Simulation summary

EAM (force field) gives orthorhombic Co-Pt-Ni compound CoPt2Ni (space group Cmmm) (-1% biaxial strain in the (010) plane) an energy relative to the unstrained cell of 1.276 meV/atom and a mean in-plane stress, positive in tension of -1.615 GPa.
GFN1-xTB (tight binding) predicts that chalcopyrite InGaP2 (space group I-42d) (+3% biaxial strain in the (001) plane) has an energy relative to the unstrained cell of 12.39 meV/atom and a mean in-plane stress, positive in tension of 2.687 GPa.
PET-MAD-S 1.6 (machine-learned potential) gives hexagonal Au-Cu-Sn compound Au2CuSn3 (space group P6_3/mcm) a shear modulus (Hill average) of 15.09 GPa, a Young's modulus (Hill average) of 42.66 GPa, an elastic constant C11 of 94.51 GPa, an elastic constant C12 of 82.62 GPa, an elastic constant C13 of 59.54 GPa and an elastic constant C33 of 149.2 GPa.
MACE-MPA-0 (machine-learned potential) gives CsCu2Br3 (space group Cmcm) a volume of 32.0 Å³/atom. In experiments on CsCu2Br3 (Cmcm), the volume is 29.52 Å³/atom (diffraction).